Calculated properties

At the HSE06 on r²SCAN geometries level, a Zn atom (neighbours O at 1.94, 1.96 and 1.96 Å; nearest metal In at 2.77 Å; 2.12 Å from the defect) at an O vacancy (charge +1; the missing O was bonded to 2 In and 1 Zn; nearest metals In at 1.6 Å, Zn at 2.1 Å, In at 2.5 Å, In at 2.6 Å and Zn at 2.7 Å) in In-Zn-O in the amorphous phase (In:Zn at. ratio 5:1) (remark: a learned potential made the glass; it may ionize in a larger cell; this form is never the stable one in HSE06) shows a net s spin on the atom (in its PAW sphere) of 0.020 electrons, a net p spin on the atom (in its PAW sphere) of 0.028 electrons and a net d spin on the atom (in its PAW sphere) of 0.013 electrons.

At the optB88-vdW//rev-vdW-DF2 level, MoH2Cp2 adsorbed on Mo/N-terminated β-Mo2N(001) (remark: the same calculation in rev-vdW-DF2 missed its lab check on binding energies) shows a harmonic free energy of adsorption at 10 Pa (200 °C) of -2.51 eV, a harmonic free energy of adsorption at 10 Pa (300 °C) of -2.21 eV and a harmonic free energy of adsorption at 10 Pa (400 °C) of -1.92 eV.

At the DFT-r2SCAN level, the point defect Vac_Si in alpha-quartz SiO2 (net spin 1 μB at charge -1 and 0 μB at charge -2, in a metastable form at charge -1) (remark: one charge is never the lowest (negative U); such barriers missed their lab check, and real ones can be far lower) shows a classical capture barrier from the configuration-coordinate curves (electron capture at charge -1) of 1.04 eV, a Marcus capture barrier (electron capture at charge -1) of 1.29 eV and a Marcus capture barrier (hole capture at charge -2) of 0.69 eV.

According to r²SCAN+rVV10, H/Mo(110) with 4.8 H atoms nm⁻² adsorbed on the originally clean surface (0.84 nm² cell) (remark: from a provisional projection) has a mean H-Mo ICOHP (added H bonded to 3 Mo) of -1.59 eV and a mean H-Mo bond order ICOBI (added H bonded to 3 Mo) of 0.23.

According to r²SCAN (VASP), B on Si's site at the extrinsic stacking fault on (111) in Si (Fd-3m) (charge -1) has a Bader charge of B (on the site nearest the fault plane) of -1.2 e, a shortest B-Si distance (on the site nearest the fault plane) of 2.082 Å, a displacement of B off its site (on the site nearest the fault plane) of 0.00 Å, a Bader charge of B (far from the fault) of -1.2 e, a shortest B-Si distance (far from the fault) of 2.084 Å and a displacement of B off its site (far from the fault) of 0.00 Å.

At the scalar-relativistic r²SCAN level, an isolated system of one neutral lithium atom and one neutral germanium atom (lowest electronic state found, spin-unrestricted) shows an expectation value of S² (0.7 Å apart) of 0.76, an expectation value of S² (0.8 Å apart) of 0.76, an expectation value of S² (0.9 Å apart) of 0.76, an expectation value of S² (1 Å apart) of 0.76, an expectation value of S² (1.1 Å apart) of 0.76 and an expectation value of S² (1.2 Å apart) of 0.76.

At the r²SCAN+SOC level, Rh3Te8 (R-3) (r2SCAN structure) (remark: without dispersion, so weakly bound layers or chains may lie too far apart) shows a product ρλ of resistivity and mean free path (constant mean free path, along a) of 29.7 ×10⁻¹⁶ Ω m², a product ρλ of resistivity and mean free path (constant mean free path, along c) of 103 ×10⁻¹⁶ Ω m² and a product ρλ of resistivity and mean free path (constant mean free path, from the conductivity's mean over directions) of 39.0 ×10⁻¹⁶ Ω m².

According to HSE06 on r²SCAN geometries, an O atom (neighbours In at 2.11 Å (which has 5 O), In at 2.14 Å (5 O), In at 2.14 Å (5 O); 2.38 Å from the defect) at an O vacancy (charge +1; the missing O was bonded to 3 In and 1 Zn; nearest metals Zn at 1.8 Å, In at 2.1 Å, In at 2.2 Å, In at 2.8 Å and Zn at 3.0 Å) in amorphous oxide with a metal composition of In:Ga:Zn = 5:1:3 (remark: not checked against measurements; a learned potential made the glass; it may ionize in a larger cell; this form is never the stable one in HSE06) has an isotropic ¹⁷O hyperfine coupling of -75.8 MHz, a principal ¹⁷O hyperfine value (smallest in size) of -68.7 MHz, a principal ¹⁷O hyperfine value (middle in size) of -69.6 MHz and a principal ¹⁷O hyperfine value (largest in size) of -89.3 MHz.

At the ωB97M-V//ωB97X-D3(BJ) level, the gas-phase dissociation AlFBr2⁺ → AlBr2 + F⁺ (remark: not checked against measurements) shows a dissociation energy at 0 K of 13.21 eV.

According to ωB97M-V/SMD//B3LYP-D4 with no outer waters, [Fe(H2O)6]³⁺ + C3H4N2 ⇌ [Fe(C3H4N2)(H2O)5]³⁺ + H2O in water (ligand, in any protonation state: pyrazole) (remark: this method missed its lab check; the method's mean absolute error on like measurements is 8.1 log units) has a log10 of the binding constant at 25 °C of 3.2 and a standard Gibbs energy of reaction at 25 °C of -18.2 kJ/mol.

According to PBE0-D3(BJ), gaseous Mo(Me-amd)3 (Me-amd: N,N'-dimethylacetamidinato) has a dipole moment of 0.06 D, a HOMO energy of -4.05 eV, a theoretical HOMO-LUMO gap of 3.72 eV, a zero-point energy of 1028.0 kJ/mol, a standard entropy at 298 K of 773 J/(mol K) and a harmonic wavenumber of the strongest infrared band of 1596 cm-1.

At the r²SCAN ΔSCF level, a vacancy of P next to interstitial H in zinc-blende InP (F-43m) (charge 0, atom: In with 1 H at 2.01 Å and 3 P at 2.53 to 2.60 Å, 2.0 Å from the defect) (remark: such values missed their lab check, which had only other elements; one k-point can split like atoms by about 0.3 eV) shows a core-level In 3d binding-energy shift (relative to the perfect crystal) of 0.31 eV, an initial-state part of the In 3d shift (relative to the perfect crystal) of 0.34 eV and a final-state (screening) part of the In 3d shift (relative to the perfect crystal) of -0.03 eV.

At the binary-encounter-Bethe (BEB) theory on Hartree-Fock orbitals with an ωB97M-V threshold level, gaseous MoCpH(CO)2 (name: dicarbonyl(cyclopentadienyl)hydridomolybdenum) (remark: not checked against measurements; Hartree-Fock's electronic state may differ from DFT's; a ground state's spin is unsure) shows a total electron-impact ionization cross section at 8 eV of 0.127 Å², a total electron-impact ionization cross section at 10 eV of 0.800 Å², a total electron-impact ionization cross section at 12 eV of 2.08 Å², a total electron-impact ionization cross section at 15 eV of 4.02 Å², a total electron-impact ionization cross section at 20 eV of 7.99 Å² and a total electron-impact ionization cross section at 30 eV of 14.5 Å².

At the r²SCAN+rVV10 on rescaled PBEsol geometries level, a (112)-oriented surface of Cu (Fm-3m) (unreconstructed, vicinal to (111)) (remark: not checked against measurements) shows a work function of 4.62 eV. When it is measured, the work function is 4.53 eV (single crystal, (112) face, photoelectric yield).

According to RPBE//rev-vdW-DF2, CH3N(CH2)CH2CN(CH)CH3(a) → CH3N(CH)CH2CN(CH)CH3(a) + H(a) on CoAl(110)-Al/Co (remark: not checked against measurements) has a reaction energy (each species adsorbed separately) of 0.02 eV.

At the DFT-HSE06 level, the N_O defect in a-In-Ga-Zn-O with a cation ratio of In:Ga:Zn = 2:1:2 (at an O site originally bonded to Zn at 1.88 Å, Ga at 2.07 Å, In at 2.16 Å, In at 2.34 Å) (remark: a learned potential made the glass; not checked against measurements, and a related check on crystals missed; the RPA puts such levels lower in energy; one site in one model) shows a transition level below conduction band (+1/-1) of 0.71 eV.